PBEsol gives a nanosheet of Pt₃Se₅S (remark: doubtful) a conduction band minimum below the vacuum level of 4.47 eV. PBE+D3(BJ) predicts that a sheet of Hf2ZrS5Se (Cm) (1 layer) has an IP of 6.06 eV. HSEsol gives the (100) ordered In₀.₅Ga₀.₅P surface (#31) (t_film = 8.0 Å) a computed energy gap of 2.38 eV. When bulk In0.5Ga0.5P (alloy, F-43m) is measured, the band gap is 1.9 eV (295 K). r2SCAN gives a neutral v_O center (4-fold site) in ordered K₀.₅Li₀.₅TaO₃ (#146) (30-atom supercell) (remark: doubtful: the moment doesn't fit the electron count, so bands are partly filled on this k-mesh) a net spin magnetic moment per cell of 1.049 Bohr magnetons and a max. atomic spin moment ms of 0.058 Bohr magnetons. LDA gives a neutral O vacancy (site 1 of 4) in WTi2VO8 (Cmm2) (24-atom cell, from the pure elements) (remark: doubtful: it includes the strain energy of another functional's geometry) a defect formation enthalpy ΔHf of 5.56 eV. PBE predicts that InGaAlAs₃ (#44) has a compression modulus of 59 GPa. PBEsol+D3(BJ) predicts that a nanosheet of GeAsSe (#52) (1 ML) has a conduction band minimum below the vacuum level of 3.47 eV. PBEsol gives the (110) MnFeAl₂ surface (#123) (t_film = 4.0 Å) a computed energy gap of 0.00 eV.